In the lab, SrCuO2 (P4/mmm) shows a = 3.926, c = 3.432 Å (powder). In the lab, SrCuO2 (Cmcm) shows a density of 5.32 g/cm³ (single crystal, X-ray density). We ran DFT-r2SCAN on tetragonal SrCuO2 and found that its lattice parameter a is 3.907 angstrom, its c-axis length is 3.447 angstrom, its mass per unit volume is 5.782 g/cm3 and its average distance from each atom to its closest neighbor is 2.116 angstrom. When YBS3 in C2/m is calculated with DFT-PBEsol, the polycrystalline shear wave velocity is 3.248 km s⁻¹ and the Debye temperature from elastic constants is 415.2 K. When Zn2Ga2S5 in P-3m1 is calculated with PET-OMAD-S+D3(BJ) (machine-learned potential), the Hill-averaged shear modulus GH is 27.21 GPa, the isotropic Young's modulus in the Voigt–Reuss–Hill (VRH) scheme is 70.05 GPa, the elastic stiffness constant C11 is 121.6 GPa, the elastic stiffness constant C12 is 49.75 GPa, the elastic stiffness constant C13 is 24.08 GPa and the elastic stiffness constant C33 is 76.85 GPa. We ran DFT-PBEsol on BaSrLi4 in Immm and found that its incompressibility is 12 GPa.